[MACE-MPA-0 (machine-learned potential)] Pb2Sn2SeS2Te (Pmmm): highest zone-center phonon frequency of the computed cell = 198.8 cm^-1
[rVV10] ordered Sb2Te0.75S2.25 (Pm): highest zone-center phonon frequency of the computed cell = 297.4 cm^-1, mixing energy relative to Sb2S3 and Sb2Te3 in the Pnma structure = 18.59 meV/atom, harmonic mean of the directional hole effective masses = 0.702 m_e
[HSE06] In4P3Sb (Pmm2): highest zone-center phonon frequency of the computed cell = 326.6 cm^-1
[r2SCAN+D3(BJ)] HfS4Te (C2/m): highest zone-center phonon frequency of the computed cell = 326.1 cm^-1
[HSE06] FeRbSe2 (C2/c), +1.6% (010) biaxial strain: highest zone-center phonon frequency of the computed cell = 297.4 cm^-1, maximum site-projected spin moment = 3.754 Bohr magnetons, E(ε) − E(0) = 1.903 meV/atom, avg. in-plane stress (+ = tension) = 0.588 GPa; vs lab value: unstrained FeRbSe2 (C2/c): ordered moment = 2.66 μB (powder, for Fe, neutron diffraction)
[PET-OMat-S (machine-learned potential)] KRhTeSe (R3m): highest zone-center phonon frequency of the computed cell = 206.7 cm^-1, mixing energy relative to KRhSe2 and KRhTe2 in the R-3m structure = 6.172 meV/atom
[r2SCAN] AsB2P (Cm): highest zone-center phonon frequency of the computed cell = 772.6 cm^-1, mixing energy relative to BP and BAs in the P63mc structure = 15.34 meV/atom
[SOGGA11] aluminum antimonate (AlSbO4) (Cmmm): highest zone-center phonon frequency of the computed cell = 780.7 cm^-1
[r2SCAN] InLaOTe2 (Pca21), in the unit cell of LaGaOTe2: highest zone-center phonon frequency of the computed cell = 453.0 cm^-1
[PET-MAD-S 1.6 (machine-learned potential)] ordered Hf1.5Ti0.5Rh (P4mm): highest zone-center phonon frequency of the computed cell = 255.3 cm^-1
[PBEsol] BaMgSe2 (P4/mmm): highest zone-center phonon frequency of the computed cell = 190.3 cm^-1
[PET-MAD-S 1.6 (machine-learned potential)] AcKSe4Sn2 (I4/mmm): highest zone-center phonon frequency of the computed cell = 204.0 cm^-1
[HSE06] FeNbO6Pb2 (Fm-3m) (remark: not the ground state): highest zone-center phonon frequency of the computed cell = 835.5 cm^-1
[PBEsol] cinnabar-type mercury selenide, in the unit cell of CdSe: highest zone-center phonon frequency of the computed cell = 208.4 cm^-1
[PET-OMat-S+D3(BJ) (machine-learned potential)] BeBr3K (Cmc21) (remark: doubtful: it relaxed to a cell whose proportions differ from the given one's by over 8%): highest zone-center phonon frequency of the computed cell = 542.4 cm^-1
[MACE-MPA-0 (machine-learned potential)] HgMgO6Zn4 (C2): highest zone-center phonon frequency of the computed cell = 503.5 cm^-1
[PET-OMAD-S (machine-learned potential)] As3GaIn3N (Cm): highest zone-center phonon frequency of the computed cell = 488.0 cm^-1
[r2SCAN] Li2N9Na (C2/m): highest zone-center phonon frequency of the computed cell = 2206 cm^-1, mixing energy relative to LiN3 and NaN3 in the C2/m structure = 8.209 meV/atom
[PBEsol] Cs2F5K2Rb (C2/m): highest zone-center phonon frequency of the computed cell = 243.8 cm^-1, mixing energy relative to RbK4F5 and RbCs4F5 in the C2/m structure = 14.31 meV/atom
[MACE-MPA-0 (machine-learned potential)] MoMnIrGe (Imm2): highest zone-center phonon frequency of the computed cell = 229.1 cm^-1
[PBEsol] rock salt indium nitride (Fm-3m): highest zone-center phonon frequency of the computed cell = 479.0 cm^-1, ν_VRH = 0.255, vL (polycrystal) = 6.118 km s⁻¹, S-wave velocity of the polycrystalline material = 3.507 km s⁻¹, θD^el = 498.9 K; vs lab value: InN (wurtzite, P63mc): Debye temperature = 660 K (calorimetric, calorimetry)
[PET-OMAD-S (machine-learned potential)] Ca2MgTe3 (Cmcm): highest zone-center phonon frequency of the computed cell = 240.7 cm^-1
[HSE06] CoGa2Se4 (I-42m), +0.75% (001) biaxial strain: highest zone-center phonon frequency of the computed cell = 292.2 cm^-1, maximum site-projected spin moment = 2.589 Bohr magnetons, E(ε) − E(0) = 0.742 meV/atom, avg. in-plane stress (+ = tension) = 0.623 GPa
[PBEsol] halite (sodium chloride): highest zone-center phonon frequency of the computed cell = 186.3 cm^-1
[HSE06] CdGaSSb (R3m): highest zone-center phonon frequency of the computed cell = 306.2 cm^-1
[SevenNet-l3i5+D3(BJ) (machine-learned potential)] ZnPbBr4 (P2/m): highest zone-center phonon frequency of the computed cell = 152.9 cm^-1
[MACE-MPA-0 (machine-learned potential)] BrCl3In2Se (Fmm2): highest zone-center phonon frequency of the computed cell = 240.7 cm^-1, mixing energy relative to In2SeCl4 and In2SeBr4 in the I4/mmm structure = 2.601 meV/atom
[r2SCAN] Cd3SeTe2 (I-4m2): highest zone-center phonon frequency of the computed cell = 166.8 cm^-1
[r2SCAN] O2PbSr (Pmmn): highest zone-center phonon frequency of the computed cell = 620.4 cm^-1
[PBEsol] CdCl3 (C2): highest zone-center phonon frequency of the computed cell = 288.3 cm^-1
[r2SCAN] K2S2SbScTe2 (P2/m): highest zone-center phonon frequency of the computed cell = 253.5 cm^-1
[PBEsol] Au4Bi3Pb4Sb (P-43m): highest zone-center phonon frequency of the computed cell = 113.7 cm^-1, mixing energy relative to AuPbSb and AuPbBi in the F-43m structure = -0.027 meV/atom